{"compound": "tetragonal Co2CaGe2", "space_group": "I4/mmm, tetragonal", "measured": "a = 4, c = 10.33 Å", "method": "PBE", "lattice parameter a [Å]": 3.978, "unit-cell parameter c [Å]": 10.37, "ρ [g/cm^3]": 6.134, "mean distance to the closest neighbouring atom [Å]": 2.496, "shortest nearest-neighbor distance [Å]": 2.339}
{"compound": "tetragonal VTa2O6", "space_group": "P4_2/mnm, tetragonal", "measured": "a = 4.758, c = 9.159 Å (trirutile)", "method": "PBE", "lattice parameter a [Å]": 4.816, "unit-cell parameter c [Å]": 9.111}
{"compound": "NaH", "space_group": "Fm-3m", "measured": "a = 4.89 Å (rock salt), density 1.39 g/cm³ (relative density)", "method": "PBE", "lattice parameter a [Å]": 4.829, "ρ [g/cm^3]": 1.415, "mean distance to the closest neighbouring atom [Å]": 2.415, "average distance between Na and its 6 nearest neighbours [Å]": 2.415}
{"compound": "tetragonal TaVC2", "space_group": "P4/mmm, tetragonal", "method": "PBEsol", "lattice parameter a [Å]": 3.054, "unit-cell parameter c [Å]": 4.299, "ρ [g/cm^3]": 10.60, "mean distance to the closest neighbouring atom [Å]": 2.150, "shortest nearest-neighbor distance [Å]": 2.150}
{"compound": "D019 InTi3", "measured": "a = 5.89 Å (D0_19 (Ni3Sn type), 298 K, X-ray diffraction)", "method": "PBEsol", "lattice parameter a [Å]": 5.834, "unit-cell parameter c [Å]": 4.733}
{"compound": "SiO2", "space_group": "C2", "system": "Ge substituting for Si (site 2 of 3), 1 in 8", "method": "PBEsol", "lattice parameter a [Å]": 7.700, "unit cell dimension b [Å]": 12.09, "unit-cell parameter c [Å]": 4.959, "average distance from the dopant site to its 4 nearest neighbors [Å]": 1.739, "ΔV_atom/V_atom [%]": 1.299}
{"compound": "monoclinic Ga3Sb2P", "space_group": "Cm, monoclinic", "method": "r2SCAN", "lattice parameter a [Å]": 7.225, "unit cell dimension b [Å]": 12.52, "unit-cell parameter c [Å]": 4.173, "ρ [g/cm^3]": 5.215, "mean distance to the closest neighbouring atom [Å]": 2.464, "average distance between P and its 4 nearest neighbours [Å]": 2.406}
{"compound": "monoclinic Al2GaInN4", "space_group": "Pm, monoclinic", "system": "germanium substituting for gallium, 1/4 substitution", "method": "PBE", "lattice parameter a [Å]": 5.295, "unit cell dimension b [Å]": 3.249, "unit-cell parameter c [Å]": 5.697, "average distance from the dopant site to its 4 nearest neighbors [Å]": 1.933, "ΔV_atom/V_atom [%]": 0.827}
{"compound": "trigonal SnZr3S8", "space_group": "P-3m1, trigonal", "method": "PBE+D3(BJ)", "lattice parameter a [Å]": 7.316, "unit-cell parameter c [Å]": 5.726, "ρ [g/cm^3]": 4.060, "mean distance to the closest neighbouring atom [Å]": 2.566, "average layer-to-layer distance [Å]": 5.726}
{"compound": "orthorhombic In3P2Sb", "space_group": "C222, orthorhombic", "method": "r2SCAN", "lattice parameter a [Å]": 6.121, "unit cell dimension b [Å]": 18.33, "unit-cell parameter c [Å]": 6.128}
{"compound": "monoclinic Al6Ag", "space_group": "C2/m, monoclinic", "method": "PBEsol", "lattice parameter a [Å]": 8.764, "unit cell dimension b [Å]": 4.053, "unit-cell parameter c [Å]": 6.501}
{"compound": "In3Ga4P5As2", "space_group": "Cm", "system": "S substituting for As (next to 3 Ga and 1 In), 1 in 4", "method": "r2SCAN", "lattice parameter a [Å]": 17.48, "unit cell dimension b [Å]": 4.077, "unit-cell parameter c [Å]": 9.813, "average distance from the dopant site to its 4 nearest neighbors [Å]": 2.516, "ΔV_atom/V_atom [%]": 0.016}
{"compound": "trigonal GaInNAs", "space_group": "P3m1, trigonal", "method": "PBE", "lattice parameter a [Å]": 3.703, "unit-cell parameter c [Å]": 6.637, "ρ [g/cm^3]": 5.761, "mean distance to the closest neighbouring atom [Å]": 2.279, "shortest nearest-neighbor distance [Å]": 2.188}
{"compound": "rhombohedral SnPbSeTe", "space_group": "R3m, rhombohedral", "system": "bismuth substituting for tellurium, 1/7 substitution", "method": "PBEsol", "lattice parameter a [Å]": 4.377, "unit-cell parameter c [Å]": 21.52, "average distance from the dopant site to its 6 nearest neighbors [Å]": 3.124, "ΔV_atom/V_atom [%]": -0.666}
{"compound": "rhombohedral MgAlScO4", "space_group": "R3m, rhombohedral", "method": "r2SCAN", "lattice parameter a [Å]": 3.243, "unit-cell parameter c [Å]": 24.82, "ρ [g/cm^3]": 3.531, "mean distance to the closest neighbouring atom [Å]": 1.926, "average distance between Sc and its 6 nearest neighbours [Å]": 2.136}
{"compound": "trigonal Al2Mo3Ti3C4", "space_group": "P3m1, trigonal", "method": "PBE", "lattice parameter a [Å]": 3.048, "unit-cell parameter c [Å]": 18.70}
{"compound": "orthorhombic Ag3Sb", "space_group": "Pmm2, orthorhombic", "system": "zinc substituting for silver (site 3 of 3), 1/24 substitution", "method": "LDA", "remark": "doubtful: the k-mesh, or the interpolation on it, may be too coarse", "lattice parameter a [Å]": 3.220, "unit cell dimension b [Å]": 4.565, "unit-cell parameter c [Å]": 4.971}
{"compound": "monoclinic GeSiN2O", "space_group": "Cm, monoclinic", "system": "fluorine substituting for oxygen (next to 2 Ge), 1/6 substitution", "method": "PBE", "lattice parameter a [Å]": 5.694, "unit cell dimension b [Å]": 9.315, "unit-cell parameter c [Å]": 5.059, "average distance from the dopant site to its 2 nearest neighbors [Å]": 1.992, "ΔV_atom/V_atom [%]": 1.595}
{"compound": "hexagonal PtLi", "space_group": "P-6m2, hexagonal", "measured": "a = 2.728, c = 4.226 Å (diffraction)", "method": "PBE", "lattice parameter a [Å]": 2.754, "unit-cell parameter c [Å]": 4.239, "ρ [g/cm^3]": 12.05, "mean distance to the closest neighbouring atom [Å]": 2.649, "shortest nearest-neighbor distance [Å]": 2.649}
{"compound": "hexagonal Zn2HgS3", "space_group": "P6_3mc, hexagonal", "system": "aluminum substituting for mercury, 1/6 substitution", "method": "PBE", "lattice parameter a [Å]": 3.948, "unit-cell parameter c [Å]": 19.61, "average distance from the dopant site to its 4 nearest neighbors [Å]": 2.286, "ΔV_atom/V_atom [%]": -0.632}
{"compound": "rhombohedral ordered Sn0.25Si0.25Ge0.5", "space_group": "R3m, rhombohedral", "system": "carbon substituting for germanium (next to 1 Si and 3 Sn), with 25% carbon", "method": "PBEsol", "lattice parameter a [Å]": 3.908, "unit-cell parameter c [Å]": 38.92, "average distance from the dopant site to its 4 nearest neighbors [Å]": 2.230, "ΔV_atom/V_atom [%]": -13.42}
{"compound": "MnCoNi6", "space_group": "P4/mmm", "method": "PBE", "lattice parameter a [Å]": 3.544, "unit-cell parameter c [Å]": 7.111, "ρ [g/cm^3]": 8.665, "mean distance to the closest neighbouring atom [Å]": 2.486, "average distance between Ni and its 12 nearest neighbours [Å]": 2.509}
{"compound": "Mo2STe3", "space_group": "P3m1", "system": "As substituting for Te (site 2 of 3), 1 in 12", "method": "rev-vdW-DF2", "lattice parameter a [Å]": 3.423, "unit-cell parameter c [Å]": 13.48, "average distance from the dopant site to its 3 nearest neighbors [Å]": 2.541, "ΔV_atom/V_atom [%]": -1.851}
{"compound": "rhombohedral ordered SnSe0.5Te0.5", "space_group": "R-3m, rhombohedral", "method": "PBEsol", "lattice parameter a [Å]": 4.323, "unit-cell parameter c [Å]": 21.07, "ρ [g/cm^3]": 6.486, "mean distance to the closest neighbouring atom [Å]": 3.019, "shortest nearest-neighbor distance [Å]": 2.984}